Computed values

## cubic YCd (Pm-3m)
PET-OMAD-S (machine-learned potential) results
bulk elastic modulus: 58 GPa

## NaCl-type lanthanum monosulfide
PET-OMat-S (machine-learned potential) results
V/N: 25.4 A^3/atom
measured: volume = 25.08 Å³/atom (diffraction)

## osbornite (titanium nitride)
DFT-PBEsol results
ν_VRH: 0.229
polycrystalline longitudinal sound velocity: 10.12 km s⁻¹
transverse elastic wave velocity in the polycrystal: 5.996 km s⁻¹
Debye temperature from elastic wave velocities: 940.2 K
measured: Poisson's ratio = 0.25, longitudinal speed of sound = 9.4 km/s (Brillouin scattering), transverse speed of sound = 5.72 km/s (Brillouin scattering), Debye temperature = 636 K (rock-salt (B1))

## InGaBN3 (Imm2)
DFT-PBEsol results
wavenumber of the lowest-lying optical phonon at the Brillouin zone centre (negative if imaginary): 101.3 cm^-1

## tetragonal NaZnGe (P4/nmm)
PET-OMat-S (machine-learned potential) results
C44: 19.76 GPa
ν_VRH: 0.253
polycrystalline longitudinal sound velocity: 3.777 km s⁻¹
transverse elastic wave velocity in the polycrystal: 2.171 km s⁻¹
Debye temperature from elastic wave velocities: 259.7 K

## θ-tantalum nitride, +1.5% strain applied along the [1-100] axis
PET-OMat-S (machine-learned potential) results
wavenumber of the lowest-lying optical phonon at the Brillouin zone centre (negative if imaginary): 487.3 cm^-1

## B3 aluminum arsenide
HSE06@PBE results
calculated Eg (direct): 2.756 eV
measured: smallest direct gap = 2.9 eV (zinc blende, photoresponse of surface barrier contact)

## K3AgCl4 (Pm-3m)
DFT-PBE results
average electron effective mass: 0.39 mₑ

## cubic Sc4CuAu3 (Im-3m)
rSCAN results
remark: doubtful: it includes the strain energy of another functional's geometry
formation energy: -0.73 eV atom⁻¹

## tetragonal ordered AlP0.5As0.5 (P-4m2), (001) plane strained biaxially by +4.5%
DFT-PBE results
calculated Eg (direct): 1.047 eV

## SnSi3 (P-4m2), +0.75% biaxial strain in the (001) plane
optB88-vdW results
total energy per atom referenced to zero strain: 1.088 meV/atom
direction-averaged in-plane stress σip (positive for tension): 0.915 GPa

## tetragonal Sr2HgN2 (I4/mmm)
DFT-PBEsol results
bulk elastic modulus: 69 GPa